{"formula": "Pb4GeSeTe4", "sg": "R3m, rhombohedral", "xc": "GGA-PBEsol", "remark": "doubtful", "effective mass of electrons [m_e]": 0.12}
{"formula": "ordered Fe3Ge0.5Si0.5", "sg": "P4/mmm, tetragonal", "case": "biaxially strained by -1% in the (001) plane", "xc": "GGA-PBE", "average volume per atom [A^3/atom]": 12}
{"formula": "Fe5Co3", "sg": "Cmmm, orthorhombic", "xc": "EAM (force field)", "average volume per atom [A^3/atom]": 11}
{"formula": "BaSi2", "sg": "P6/mmm, hexagonal", "xc": "GGA-PBEsol", "average volume per atom [A^3/atom]": 24, "experiment": "volume 26.87 Å³/atom (diffraction)"}
{"formula": "Li3Cd", "sg": "Fm-3m, cubic", "xc": "GGA-PBEsol", "remark": "doubtful", "mean nearest-neighbor separation [Å]": 2.843, "lattice constant a [Å]": 6.565, "mean distance between the cadmium site and the 8 closest atoms [Å]": 2.843}
{"formula": "TaW3Si8", "sg": "Cmmm, orthorhombic", "xc": "PET-OMAD-S (machine-learned potential)", "average volume per atom [A^3/atom]": 14}
{"formula": "KZnWNbO6", "sg": "F-43m", "xc": "r²SCAN", "average volume per atom [A^3/atom]": 12}
{"formula": "Li13Ge5", "sg": "P-3m1, trigonal", "xc": "LDA", "DOS within ~0.4 eV of EF [states/eV per atom]": 0.164}
{"formula": "In2GaPAs2", "sg": "Cm", "case": "-1% biaxial strain in the (001) plane", "xc": "GGA-PBEsol", "average volume per atom [A^3/atom]": 25}
{"formula": "ordered Sn3Sb0.5As1.5", "sg": "R-3m, rhombohedral", "xc": "PET-OMat-S (machine-learned potential)", "C44 [GPa]": 5.89}
{"formula": "Li3AsO4", "sg": "I4/mmm", "xc": "r²SCAN", "harmonic mean of the directional hole effective masses [m_e]": 1.367}
{"formula": "TiPtSe4", "sg": "P-3m1", "xc": "LDA", "DOS within ~0.2 eV of EF [states/eV per atom]": 0.292}
{"formula": "ScAlO3", "sg": "Cm, monoclinic", "xc": "GGA-PBE", "formation energy from the elements [eV/atom]": -3.1}
{"formula": "Hg2Zn4Se5Te", "sg": "P3m1, trigonal", "xc": "GGA-PBEsol", "formation energy from the elements [eV/atom]": -0.4}
{"formula": "perovskite NaMgF3", "sg": "Pnma, orthorhombic", "case": "uniaxial strain ε = +3% along [100]", "xc": "GGA-PBEsol", "remark": "doubtful", "harmonic mean of the directional hole effective masses [m_e]": 6.817}
{"formula": "ordered AlP0.5As0.5", "sg": "Pm, monoclinic", "xc": "r²SCAN", "remark": "doubtful: it includes the strain energy of another functional's geometry", "formation energy from the elements [eV/atom]": -0.7}
{"formula": "CdI2-type MgCl2", "case": "biaxially strained by +1% in the (0001) plane", "xc": "r2SCAN+D3(BJ)", "lattice constant a [Å]": 3.656, "density [g/cc]": 2.357, "mean nearest-neighbor separation [Å]": 2.508, "min. Cl–1NN distance [Å]": 2.508, "longest Cl–neighbour distance in the first coordination sphere [Å]": 2.508, "out-of-plane strain ε⊥ for the (0001) orientation [%]": -0.593, "experiment": "unstrained MgCl2 (P-3m1): a = 3.641, c = 5.927 Å (diffraction); unstrained MgCl2 (hexagonal, R-3m): density 2320 kg/m³ (298 K)"}
{"formula": "CdHg2Te3", "sg": "Imm2, orthorhombic", "case": "biaxially strained by -1% in the (010) plane", "xc": "GGA-PBEsol", "lattice constant a [Å]": 4.565, "lattice constant b [Å]": 13.94, "unit cell dimension c [Å]": 6.433, "density [g/cc]": 7.271, "mean nearest-neighbor separation [Å]": 2.806, "min. Te–1NN distance [Å]": 2.801}
{"formula": "L11 PtPd", "sg": "R-3m, rhombohedral", "xc": "LDA", "DOS within ~0.2 eV of EF [states/eV per atom]": 1.961, "⟨vF⟩ [10⁵ m/s]": 3.304}
{"formula": "cristobalite-type BPO4", "sg": "I-4, tetragonal", "case": "biaxially strained by -1.6% in the (001) plane", "xc": "GGA-PBEsol", "elastic strain energy [meV/atom]": 1.933, "average in-plane stress (tensile positive) [GPa]": -1.336}
{"formula": "BiCoS3", "sg": "P4mm, tetragonal", "case": "uniaxial strain ε = +1% along [001]", "xc": "PET-OMat-S (machine-learned potential)", "remark": "doubtful: it relaxed to a cell whose proportions differ from the given one's by over 8%", "average volume per atom [A^3/atom]": 20}
{"formula": "PbSe", "case": "2D form", "xc": "MS2", "computed direct gap Eg,dir [eV]": 1.286}
{"formula": "Mn3Nb4O13", "sg": "Cm, monoclinic", "xc": "r²SCAN", "highest spin magnetic moment among all atomic sites [μ_B]": 4.470}
{"formula": "Mo4AlSe8", "sg": "F-43m, cubic", "xc": "GGA-PBEsol", "magnetization M [μB per atom]": 0.1}